First-principles data

1. CaY6Se8 (Fm-3m), neutral yttrium-site vacancy, 60 atoms per supercell: r2SCAN (remark: doubtful) N(E) within ~0.4 eV of EF 0.315 states/eV per atom
2. Y2ZnIn (110) (Fm-3m), 7.7 Å thick: TM (remark: doubtful) N(E) within ~0.2 eV of EF 0.857 states/eV per atom
3. CsKSb3 (Fmmm), neutral K vacancy, 30-atom cell: r²SCANh total spin magnetic moment of the cell 1 μB, maximum site-projected spin moment 0.125 μB
4. ZnBi2F8 (010) (C2/m), 7.3 Å thick: HISS IP 9.11 eV
5. h-ditungsten trinitride: HSE06+D3(BJ) theoretical bandgap energy 0.00 eV
6. Ti2Nb5Mo (I4/mmm), Ta substituting for Nb (14-fold site), 1 in 20: r2SCAN substitution energy 0.00 eV
7. ordered SrS0.2Se0.8 (I4/mmm), neutral selenium-site vacancy (site 2 of 2), 30-atom supercell, referenced to the pure elements: PBEsol ΔEf 4.58 eV
8. Sr2Au4AlSn3 (P-4m2), Eu substituting for Sr, 1 in 6: PBEsol cell parameter a 4.547 Å, lattice constant c 11.29 Å, doped-site bond distance d_avg, averaged over the 16 nearest neighbours 3.543 Å, relative variation of the volume per atom -0.542 %
9. BIn3Sb2As2 (Cmm2): r2SCAN atomic volume 27.2 A^3/atom
10. Na3LuCl6 (R-3): PBEsol Debye temperature from elastic constants 206.9 K
11. 1T-titanium disulphide (P-3m1): r²SCAN+D3(BJ) cell parameter a 3.403 Å, lattice constant c 5.700 Å [experiment: a = 3.408, c = 5.7 Å (hexagonal)]
12. HfTaGe (I4/mmm), Zn substituting for Ge, 1 in 10: PBEsol N(E) within ~0.4 eV of EF 0.550 states/eV per atom
13. SrCa2Pd2 (P4/mbm), neutral Pd vacancy, 30-atom cell: WC N(E) within ~0.4 eV of EF 0.485 states/eV per atom
14. Ir5Ge7 (I4mm): HSE06 N(E) within ~0.4 eV of EF 0.325 states/eV per atom
15. Y4CNO2 (I4/mmm), neutral yttrium-site vacancy (next to 1 C, 1 N and 4 O), 32-atom supercell, referenced to the pure elements: PET-MAD-S 1.6 (machine-learned potential) ΔEf 2.16 eV
16. MgHfNi2Bi2 (110) (I-42d), 8.7 Å thick: PBEsol electron work function 4.00 eV
17. Mg5Rh6Si (Cmmm): PBEsol atomic volume 14.2 A^3/atom
18. ZrNi2Cu (100) (I4/mmm), 7.6 Å thick: PBEsol surface energy 2.23 J/m²
19. ZrCuAl2 (P4/mmm), zinc dopant on an aluminum site, substitution level 1/16: HSE06 N(E) within ~0.4 eV of EF 0.315 states/eV per atom
20. MgY5Sc4 (P4/mmm): PBEsol N(E) within ~0.2 eV of EF 1.631 states/eV per atom
21. TaSnSe2 (P-6m2), Sb substituting for Sn, 1 in 9: r2SCAN cell parameter a 3.440 Å, lattice constant c 9.238 Å, doped-site bond distance d_avg, averaged over the 2 nearest neighbours 2.951 Å, relative variation of the volume per atom 0.209 %
22. GaAsO4 (C2221): r2SCAN cell parameter a 7.047 Å, b-axis lattice constant 7.065 Å, lattice constant c 7.144 Å, mass per unit volume 3.896 g/cm^3, average nearest-neighbor distance 1.708 Å, shortest nearest-neighbor distance 1.684 Å [experiment: a = 7.059, b = 7.089, c = 7.098 Å (powder X-ray diffraction, on the paper's own axes); GaAsO4 (hexagonal, P3121): density = 4.2 g/cm³ (calculated from X-ray cell)]
23. Mg3RhAl3Si2 (10-10) (P-62m), 17.4 Å thick: HISS theoretical bandgap energy 0.00 eV
24. La2YPt2 (P4/mbm), neutral Y-on-Pt antisite, 30-atom cell: PBEsol N(E) within ~0.4 eV of EF 1.001 states/eV per atom